AlB2-type zirconium diboride | GGA-PBE | average DOS within approximately ±0.2 eV of the Fermi level: 0.103 states/eV per atom
monoclinic Ag (silver) (C2/m, monoclinic), +2.4% biaxial strain in the (001) plane | rVV10 | average DOS within approximately ±0.2 eV of the Fermi level: 0.282 states/eV per atom | mean Fermi speed: 13.80 10⁵ m/s | strain energy per atom: 3.316 meV/atom | average in-plane stress (tensile positive): 1.134 GPa
Mn3FeNi4 (P4/mmm) | GGA-PBEsol | average DOS within approximately ±0.2 eV of the Fermi level: 0.788 states/eV per atom | spin polarization ratio near the Fermi energy: -48.38 % | maximum local spin moment: 3.405 μ_B
orthorhombic HfTiW2Mo2 (Imm2, orthorhombic), on the lattice of HfZrW2Mo2 | LAK | average DOS within approximately ±0.2 eV of the Fermi level: 0.419 states/eV per atom
orthorhombic TaTi3Si3Ge (Pmm2, orthorhombic), +2.4% biaxial strain in the (001) plane | GGA-PBE | average DOS within approximately ±0.2 eV of the Fermi level: 0.608 states/eV per atom
tetragonal TaRhCo2 (P4/mmm, tetragonal), +1.5% biaxial strain in the (100) plane | GGA-PBE | average DOS within approximately ±0.2 eV of the Fermi level: 0.836 states/eV per atom | mean Fermi speed: 3.034 10⁵ m/s | strain energy per atom: 6.590 meV/atom | average in-plane stress (tensile positive): 5.294 GPa
VPt2Te6 (C2/m) | LDA | average DOS within approximately ±0.2 eV of the Fermi level: 0.622 states/eV per atom | spin polarization ratio near the Fermi energy: 49.92 % | maximum local spin moment: 1.619 μ_B
orthorhombic Ni2CuSn (Amm2, orthorhombic), +1.12% shear strain between [010] and [001] | LDA | average DOS within approximately ±0.2 eV of the Fermi level: 0.624 states/eV per atom
hexagonal TiMoS2Te2 (P-6m2, hexagonal), -0.75% biaxial strain in the (0001) plane | PBE+D3(BJ) | average DOS within approximately ±0.2 eV of the Fermi level: 0.663 states/eV per atom | spin polarization ratio near the Fermi energy: 28.58 % | maximum local spin moment: 0.197 μ_B | strain energy per atom: 1.157 meV/atom | average in-plane stress (tensile positive): -1.140 GPa
trigonal InGaPSb (P3m1, trigonal), +2% biaxial strain in the (0001) plane | GGA-PBE | average DOS within approximately ±0.2 eV of the Fermi level: 0.148 states/eV per atom | strain energy per atom: 6.583 meV/atom | average in-plane stress (tensile positive): 1.775 GPa | mean Fermi speed: 3.075 10⁵ m/s
monoclinic Li4Mg (C2/m, monoclinic) | LDA (VWN) | average DOS within approximately ±0.2 eV of the Fermi level: 0.507 states/eV per atom
rhombohedral Mn2SbBr (R3m, rhombohedral), on the lattice of Mn2AsBr | LDA | average DOS within approximately ±0.2 eV of the Fermi level: 0.567 states/eV per atom | mean Fermi speed: 2.548 10⁵ m/s | spin polarization ratio near the Fermi energy: 37.15 % | maximum local spin moment: 3.253 μ_B
Pd (palladium) | GGA-PBE | average DOS within approximately ±0.2 eV of the Fermi level: 2.241 states/eV per atom | mean Fermi speed: 2.799 10⁵ m/s | modulus of rigidity (Hill average): 43.11 GPa | E_Hill: 119.3 GPa | c11: 202.5 GPa | c12: 154.3 GPa [measured: shear modulus 43 GPa (polycrystal, 298 K, coarse-grained, ultrasonic), Young's modulus 123 GPa (polycrystal, conventional grain size), C11 227 GPa (cubic, single crystal, 298 K, adiabatic), C12 176 GPa (cubic, single crystal, 298 K, adiabatic)]
α-titanium monoxide | GGA-PBE | average DOS within approximately ±0.2 eV of the Fermi level: 0.356 states/eV per atom
body-centered cubic cobalt | r²SCAN | average DOS within approximately ±0.2 eV of the Fermi level: 0.919 states/eV per atom | mean Fermi speed: 5.064 10⁵ m/s | spin polarization ratio near the Fermi energy: -72.20 % | maximum local spin moment: 1.956 μ_B [measured: Co (Im-3m): ordered moment 1.7 μB (film, for Co)]
hexagonal PtAu (P-6m2, hexagonal) | PW91 | average DOS within approximately ±0.2 eV of the Fermi level: 0.537 states/eV per atom | mean Fermi speed: 6.822 10⁵ m/s
alpha-SnO (P4/nmm), -2.25% biaxial strain in the (001) plane | LDA | average DOS within approximately ±0.2 eV of the Fermi level: 0.059 states/eV per atom | strain energy per atom: 10.11 meV/atom | average in-plane stress (tensile positive): -4.279 GPa
monoclinic Pt3Ge (C2/m, monoclinic), at 6 GPa | LDA (remark: doubtful) | average DOS within approximately ±0.2 eV of the Fermi level: 0.226 states/eV per atom
Ni2In-type dicobalt germanide, at 10 GPa | SCAN | average DOS within approximately ±0.2 eV of the Fermi level: 0.808 states/eV per atom
orthorhombic PbVCSn (Pmm2, orthorhombic), at 10 GPa | GGA-PBEsol | average DOS within approximately ±0.2 eV of the Fermi level: 0.567 states/eV per atom
CsCl-type nickel monoaluminide, +2% uniaxial strain along [111] | GGA-PBE | average DOS within approximately ±0.2 eV of the Fermi level: 0.427 states/eV per atom | mean Fermi speed: 7.206 10⁵ m/s | strain energy per atom: 3.922 meV/atom | tension-positive uniaxial stress: 5.292 GPa
hexagonal Ge3C (P-6m2, hexagonal) | r²SCAN (remark: doubtful) | average DOS within approximately ±0.2 eV of the Fermi level: 0.104 states/eV per atom
cubic TcN (technetium mononitride) (Pm-3m, cubic), at 6 GPa | GGA-PBE | average DOS within approximately ±0.2 eV of the Fermi level: 0.647 states/eV per atom
NaMoO3 (R-3c), -0.5% biaxial strain in the (0001) plane | GGA-PBEsol | average DOS within approximately ±0.2 eV of the Fermi level: 0.217 states/eV per atom